Computed values

1. GeSeS (P4/mbm): hybrid DFT (HSE06) volume 20.7 Å³/atom
2. Li₂MoF₆ (lithium molybdenum fluoride) (P312), -0.5% biaxial strain in the (0001) plane: OFR2 volume 10.8 Å³/atom [measured: unstrained Li2MoF6 (P42/mnm): volume 11.21 Å³/atom (diffraction)]
3. Fe₂Te₃ (iron telluride) (R-3): SevenNet-0 (machine-learned potential) volume 20.8 Å³/atom
4. In₂Si₂O₇ (C2/m): SevenNet-0 (machine-learned potential) volume 12.4 Å³/atom [measured: volume 11.89 Å³/atom (300 K, diffraction)]